HSE predicts that ZrTi3O8 [P2] (remark: without LO-TO splitting) has a highest phonon wavenumber at q = 0 (without LO–TO splitting) of 825 cm^-1.
phonons at Γ and the response to a field (r2SCAN+U) predicts that Cu2MoO4 [P2/c] (temperature: 900, bands: hse06, carriers: electrons, doping: 19) has a static dielectric constant used in AMSET of 11.9 and an effective phonon energy for polar optical scattering of 51 meV.
r²SCAN predicts that TaCrNiB2 [Imm2] has a site magnetic moment (max.) of 0.83 μB, a net magnetization of 0.00 T, an abs(P(EF)) of 0.00 % and a lowest energy among non-FM spin configurations, referenced to FM of -19 meV per magnetic atom.
r2SCANh gives Sr4Mg3Zn5N8 [P3m1] an E_form of -0.61 eV atom⁻¹.
r²SCAN gives the (221) face of Li3Al [Pm-3m] a surface energy σ of 0.50 J/m².
r²SCAN gives the (10-1) face of strontium monoaluminate [C2] a surface energy σ of 1.56 J/m².
r²SCAN predicts that Dy2Pt2Pb [P4/mbm] (remark: 4f moments left out) has a net magnetic moment μ of 0.00 Bohr magnetons per atom.
Boltzmann transport at a constant relaxation time (r2SCAN's bands fitted to HSE06's, with spin-orbit coupling) gives LaScPd2BiSb [P-4m2] (temperature: 300, bands: hse06, doping: 20) a Seebeck coefficient at 300 K and a hole concentration of 10²⁰ cm⁻³ in the constant relaxation time approximation of 64 μV K⁻¹, a p-type conductivity mass at 300 K and a doping level of 10²⁰ cm⁻³ of 0.34 m0, a p-type Fermi surface complexity factor Nv*K* at 10²⁰ cm⁻³ and 300 K of 1.7, a p-type PF_max (300 K, τ = 10 fs) of 3.6 μW/(cm K²), a doping-optimized p-type power factor along the most favorable axis at 300 K for a 10 fs scattering time of 3.7 μW/(cm K²) and a p-type power factor anisotropy at 300 K (best-axis peak over worst-axis value at the same doping) of 1.0.
r2SCAN+rVV10 gives copper germanium telluride [Pm] a mean atomic volume of 25.8 Å3/atom.
r²SCAN predicts that Ta2O3F3 [R-3m] (wavelength: 633, thickness: 10) has a CIE a* of 56, a b* (yellowness/blueness) of 33, a chroma C* of 65, a fraction of incident solar radiation absorbed by a flat surface of 47 %, a visible light transmission (VLT) at 10 nm film thickness of 98 % and a bandwidth of hyperbolic dispersion of 0.29 eV.
r2SCAN+U predicts that copper(I) borate [R-3c] has a shear modulus μ of 23 GPa and a modulus of elasticity in tension of 64 GPa.
HSE predicts that Li4Al3Ge3Nb5O25 [P1] has a calculated minimum direct energy gap of 3.45 eV.
r²SCAN predicts that the (011) face of ScNiZn [Cmcm] (no spin) has a work function φ of 3.61 eV.
r²SCAN gives Ti5MoGa2H2 [P4/mmm] a shear modulus μ of 55 GPa and a modulus of elasticity in tension of 148 GPa.
r²SCAN predicts that Hf3SiO8 [I-42m] has a calculated minimum direct energy gap of 5.33 eV.
r²SCAN gives the (11-21) face of ScZrTc4 [P6_3mc] a surface energy σ of 2.66 J/m².
r2SCANh gives MgZn2BeS4 [I-42m] a mean atomic volume of 18.8 Å3/atom.
r²SCAN gives Fe2Pd3 [Cmcm] a ratio of the second-largest to the largest principal plasma energy of 0.98, a fraction of incident solar radiation absorbed by a flat surface of 37 %, a visible light transmission (VLT) at 10 nm film thickness of 19 %, a plasmonic quality factor −ε1/ε2 at 633 nm of 0.02, a R(633 nm) of 56 % and a reflectance difference between polarizations at 633 nm of 5 points.
Boltzmann equation in the hybrid HSE06, with Cu's mass set to 27 predicts that CuAlSi2As4 [I-4] (temperature: 300, mass of: Cu, mass: 27.0) has a coherence fraction κC/κL at 300 K (HSE06 phonon BTE, one element's mass changed) of 0.15 %, a HSE06-BTE ratio of four-phonon to total scattering for heat-conducting modes at T = 300 K, with the mass of one atomic species altered of 11.6 %, a median mean free path for heat conduction at 300 K from the phonon Boltzmann equation with HSE06 and a modified mass for one element of 589.4 nm, an a-axis lattice thermal conductivity at 300 K (BTE, HSE06, atomic mass of one element modified) of 51.98 W m⁻¹ K⁻¹, a lattice thermal conductivity along the b axis at 300 K from the Boltzmann transport equation in HSE06 with the atomic mass of one element changed of 51.98 W m⁻¹ K⁻¹ and a c-axis lattice thermal conductivity κl at T = 300 K from Boltzmann transport with the HSE06 hybrid functional and a modified mass for one element of 47.11 W m⁻¹ K⁻¹.
r2SCANh gives HfWO5 [P-1] (remark: without LO-TO splitting) a highest phonon wavenumber at q = 0 (without LO–TO splitting) of 973 cm^-1.
r²SCAN predicts that the (010) face of LuWB4 [Pbam] has a surface energy σ of 2.90 J/m².
r2SCAN+rVV10 predicts that Li2MgSn2Te4 [R-3m] has an E_form of -0.69 eV atom⁻¹.
r²SCAN gives LaPtSi2 [Cmcm] a ρ(300 K) for 8 nm × 8 nm wire from r2SCAN of 31.2 μΩ-cm.
r2SCAN+rVV10 predicts that the (010) surface of MgI2 [Ibam] has a surface energy σ of 0.08 J/m².
r2SCAN+rVV10 predicts that the (001) face of TaSi2P4 [R3m] has a work function φ of 5.44 eV.
perturbation theory (r2SCAN) predicts that HfI2 [P6_3/mmc] (temperature: 600, bands: hse06, carriers: electrons, doping: 19) has a high-frequency dielectric constant used as input to AMSET of 10.8.
r²SCAN predicts that Ni3Zn [Pm-3m] has an E_form of -0.10 eV atom⁻¹.
r2SCAN+rVV10 predicts that Bi2O3 [Iba2] has a mean atomic volume of 17.0 Å3/atom. In the lab, Bi2O3 (P-421c) shows a volume of 16.91 Å³/atom (diffraction).
r²SCAN predicts that SrGa2Si4 [Cmc2_1] has a net magnetic moment μ of 0.00 Bohr magnetons per atom.
r2SCAN+rVV10 predicts that CsKIn2Sb8 [P2] has a mean atomic volume of 38.5 Å3/atom.
r²SCAN gives V2CO [R-3m] a shear modulus μ of 126 GPa and a modulus of elasticity in tension of 323 GPa.
r2SCAN+rVV10 predicts that BaGe2Te3Se2 [Fd-3m] has a density of 5.24 g/cm³, a formation energy with respect to competing phases of 62 meV atom⁻¹ and an E_coh of 3.56 eV atom⁻¹.